First-principles data

| Crystal | Space group | System | observed | Theory | Volume [Å³ per atom] |
|---|---|---|---|---|---|
| ordered Hf0.5Ti0.5SeTe | #10 | +2% [010] uniaxial strain | - | rVV10 | 27.3 |
| ordered InP0.5As0.5 | #160 | (0001) plane strained biaxially by +3% | - | PBEsol+D3 | 27.9 |
| La2Ni2Zn | C2/m | - | - | HSE06 hybrid DFT | 20.6 |
| scheelite-type LuVO4 | #88 | (110) plane strained biaxially by -1% | unstrained LuVO4 (I41/amd): volume = 12.80 Å³/atom (298 K, diffraction) | r2SCAN meta-GGA | 11.2 |